DFT results

* Mg2AgAlTe4 (I-42m): DFT (PBEsol) Debye temperature from elastic constants 183.6 K
* Ca3La3AsP2S3 (Cm): DFT (PBEsol) B0 63 GPa
* Sc2TiS4 (Cmmm): DFT (PBEsol) atomic volume 18.4 Å3/atom
* Y3RuZn2 (P4/mmm): HSE06 hybrid DFT atomic volume 21.9 Å3/atom
* ScPt2In (Cmcm): WC E_form -0.93 eV atom⁻¹
* PdB (P-3m1): LAK DOS near EF (about ±0.2 eV) 0.092 states/eV per atom
* Ba3Lu4O9 (R32), +2% biaxial strain in the (0001) plane: DFT (PBEsol) lowest Γ-point phonon frequency excluding acoustic modes (imaginary reported as negative) 24.38 cm-1, one-third of the trace of the high-frequency dielectric tensor 4.387, static refractive index n(0) averaged over directions 2.095, extraordinary minus ordinary refractive index 0.030
* RbKAg2Se2 (P4mm): vdW-DF-C09 B0 35 GPa
* VCr2 (Fd-3m): MACE-MPA-0 (machine-learned potential) highest Γ-point phonon frequency of the simulation cell 311.3 cm-1
* Ag4Cd2Si2SeS7 (Pm): PET-OMat-S (machine-learned potential) B0 53 GPa
* MnGa4 (Im-3m), at a pressure of 8 GPa: WC DOS near EF (about ±0.4 eV) 0.415 states/eV per atom, largest local spin magnetic moment μ_spin 0.881 μB; vs observed: MnGa4 (cubic PtHg4 type, Im-3m) at ambient pressure: ordered moment 0.8 μB (for Mn, 1.5 K, neutron powder diffraction)
* Zr3TaSi4Te4 (I4mm): r2SCAN+rVV10 DOS near EF (about ±0.4 eV) 0.274 states/eV per atom